Crystal & Space group & Case & Method & Result & expt. \\
\hline
Hf3ZnN & Pm-3m & - & MS1 & DOS within ~0.2 eV of E$_{F}$ 0.507 states/eV per atom & - \\
Pt & Fm-3m & +3% uniaxial strain along [111], other dimensions held & DFT-PBEsol & DOS within ~0.2 eV of E$_{F}$ 1.834 states/eV per atom; average electron speed at the Fermi level 4.159 10⁵ m/s; direction-averaged Drude plasma frequency 8.704 eV; intraband plasma frequency ω$_{p}$ (E ∥ ab) 8.920 eV; Drude ħω_p (c-axis component) 8.253 eV; orientationally averaged ρλ figure of merit 3.558 10⁻¹⁶ Ω m² & unstrained Pt (Fm-3m): plasma energy 5.1 eV, plasma energy 5.15 eV (Drude fit by eye to infrared optical constants), plasma energy 6.6 eV (300 K, infrared Drude fit) \\
γ-iron disilicide & - & +1% (111) biaxial strain & r2SCAN-L & DOS within ~0.2 eV of E$_{F}$ 0.886 states/eV per atom; average electron speed at the Fermi level 3.976 10⁵ m/s; energy relative to the unstrained structure 1.449 meV atom⁻¹; average in-plane stress (tensile positive) 1.980 GPa & - \\
AlLa$_{2}$OSr & P4/mmm, no. 123 & - & hybrid DFT (HSE06) & DOS within ~0.2 eV of E$_{F}$ 0.320 states/eV per atom; isotropic shear modulus μ (Hill approximation) 41.68 GPa; polycrystalline Young's modulus (Hill) 102.1 GPa; C$_{11}$ 124.0 GPa; C$_{12}$ 39.98 GPa; C$_{13}$ 31.95 GPa & - \\
L21 Co$_{2}$GeTi & - & +2% (110) biaxial strain & DFT-PBEsol & DOS within ~0.2 eV of E$_{F}$ 0.412 states/eV per atom; average electron speed at the Fermi level 2.539 10⁵ m/s; spin polarization around the Fermi energy 26.43 %; largest atomic spin magnetic moment 1.022 μ_B; energy relative to the unstrained structure 10.54 meV atom⁻¹; average in-plane stress (tensile positive) 6.787 GPa & - \\
Au$_{3}$Hf$_{2}$Rh & P4mm, no. 99 & -1% uniaxial deformation along [110] & DFT (LDA) & DOS within ~0.2 eV of E$_{F}$ 0.469 states/eV per atom; energy relative to the unstrained structure 1.599 meV atom⁻¹; uniaxial stress (tension positive) -2.936 GPa & - \\
Co$_{7}$Rh & Fm-3m, no. 225 & - & DFT (r2SCAN) & DOS within ~0.2 eV of E$_{F}$ 0.739 states/eV per atom; spin polarization around the Fermi energy -61.92 %; largest atomic spin magnetic moment 2.004 μ_B & - \\
MoS$_{2}$Te$_{2}$Ti & P-6m2, no. 187 & - & HLE17 & DOS within ~0.2 eV of E$_{F}$ 0.665 states/eV per atom; largest atomic spin magnetic moment 0.197 μ_B & - \\
Ag2B & Pnnm & on the lattice of Pt2B & SG4 & DOS within ~0.2 eV of E$_{F}$ 0.486 states/eV per atom & - \\
1T-palladium diselenide & - & pressurized to 20 GPa & hybrid DFT (HSE06) & DOS within ~0.2 eV of E$_{F}$ 0.283 states/eV per atom; average electron speed at the Fermi level 6.690 10⁵ m/s & - \\
NaPd$_{2}$ & Fd-3m, no. 227 & - & DFT-PBEsol & DOS within ~0.2 eV of E$_{F}$ 0.498 states/eV per atom; isotropic shear modulus μ (Hill approximation) 48.73 GPa; polycrystalline Young's modulus (Hill) 125.0 GPa; C$_{11}$ 146.6 GPa; C$_{12}$ 70.84 GPa; C$_{44}$ 57.70 GPa & - \\
Co$_{3}$In$_{2}$W & P4/mmm, no. 123 & - & hybrid DFT (HSE06) & DOS within ~0.2 eV of E$_{F}$ 0.443 states/eV per atom; isotropic shear modulus μ (Hill approximation) 89.96 GPa; polycrystalline Young's modulus (Hill) 231.2 GPa; C$_{11}$ 310.3 GPa; C$_{12}$ 102.8 GPa; C$_{13}$ 130.2 GPa & - \\
Ir$_{2}$LaTa$_{2}$ & I4/mmm, no. 139 & - & vdW-DF2 & DOS within ~0.2 eV of E$_{F}$ 0.659 states/eV per atom & - \\
AlIn$_{3}$ & Cmmm, no. 65 & - & DFT (r2SCAN) & DOS within ~0.2 eV of E$_{F}$ 0.423 states/eV per atom; direction-averaged Drude plasma frequency 11.20 eV; orientationally averaged ρλ figure of merit 6.567 10⁻¹⁶ Ω m² & - \\
Cd$_{2}$Ir$_{3}$Zr$_{2}$ & R-3m, no. 166 & +1.2% uniaxial deformation along [1-100] & DFT (r2SCAN) & DOS within ~0.2 eV of E$_{F}$ 0.474 states/eV per atom; energy relative to the unstrained structure 1.270 meV atom⁻¹; uniaxial stress (tension positive) 1.785 GPa & - \\
AlCoSi & P2$_{1}$/m, no. 11 & pressurized to 3 GPa & LAK & DOS within ~0.2 eV of E$_{F}$ 0.440 states/eV per atom & - \\
BaCuZr & P4/nmm, no. 129 & - & r2SCAN+SOC & DOS within ~0.2 eV of E$_{F}$ 1.116 states/eV per atom & - \\
Hf2NbVN2 & Pm & - & DFT-PBEsol & DOS within ~0.2 eV of E$_{F}$ 0.419 states/eV per atom; isotropic shear modulus μ (Hill approximation) 122.8 GPa; polycrystalline Young's modulus (Hill) 311.5 GPa; direction-averaged Drude plasma frequency 2.668 eV; orientationally averaged ρλ figure of merit 23.33 10⁻¹⁶ Ω m²; polycrystalline Poisson's ratio ν (Hill average) 0.269 & - \\
CoReRhSi & F-43m, no. 216 & cell parameters taken from MnRhCoSi & hybrid DFT (HSE06) & DOS within ~0.2 eV of E$_{F}$ 0.248 states/eV per atom; spin polarization around the Fermi energy 65.13 %; largest atomic spin magnetic moment 1.983 μ_B & - \\
AuBa$_{2}$In$_{3}$ & Cm, no. 8 & +1.5% (001) biaxial strain & DFT-PBEsol & DOS within ~0.2 eV of E$_{F}$ 0.744 states/eV per atom; energy relative to the unstrained structure 2.756 meV atom⁻¹; average in-plane stress (tensile positive) 0.956 GPa & - \\
MgPd$_{2}$Pt & P4/mmm, no. 123 & - & HSE03 & DOS within ~0.2 eV of E$_{F}$ 0.633 states/eV per atom & - \\
GaPdRuZr & F-43m, no. 216 & cell parameters taken from ZrRuCoGa & hybrid DFT (HSE06) & DOS within ~0.2 eV of E$_{F}$ 0.529 states/eV per atom; average electron speed at the Fermi level 5.020 10⁵ m/s & - \\
Mo$_{4}$Ta & I4/m, no. 87 & - & DFT-PBEsol & DOS within ~0.2 eV of E$_{F}$ 0.485 states/eV per atom & - \\
MoNi4 & I4/m & +3% biaxial strain in the (001) plane, other dimensions held & DFT-PBEsol & DOS within ~0.2 eV of E$_{F}$ 1.084 states/eV per atom; energy relative to the unstrained structure 31.37 meV atom⁻¹; average in-plane stress (tensile positive) 13.85 GPa & - \\
AsBIn$_{3}$P$_{3}$ & R3m, no. 160 & - & hybrid DFT (HSE06) & DOS within ~0.2 eV of E$_{F}$ 0.029 states/eV per atom & - \\
SrAuCuSi2 & I-4m2 & +0.8% uniaxial strain along [001] & DFT (LDA) & DOS within ~0.2 eV of E$_{F}$ 0.314 states/eV per atom & - \\
AsBaHHg & P4/nmm, no. 129 & - & DFT (r2SCAN) & DOS within ~0.2 eV of E$_{F}$ 0.099 states/eV per atom & - \\
HfZnBi & I4/mmm & - & DFT-PBEsol & DOS within ~0.2 eV of E$_{F}$ 0.447 states/eV per atom & - \\
CoPt8 & I4/mmm & - & hybrid DFT (HSE06) & DOS within ~0.2 eV of E$_{F}$ 0.596 states/eV per atom; spin polarization around the Fermi energy -2.63 %; largest atomic spin magnetic moment 2.520 μ_B & - \\
AgAuGa$_{4}$In$_{2}$La$_{2}$ & C2, no. 5 & - & r2SCAN+SOC & DOS within ~0.2 eV of E$_{F}$ 0.288 states/eV per atom & - \\
Ag$_{2}$Al$_{4}$MoNb & P-4m2, no. 115 & cell parameters taken from NbMoCu$_{2}$Al$_{4}$ & DFT (LDA) & DOS within ~0.2 eV of E$_{F}$ 0.610 states/eV per atom & - \\
IrYZn & Cmcm, no. 63 & - & WC & DOS within ~0.2 eV of E$_{F}$ 0.460 states/eV per atom & - \\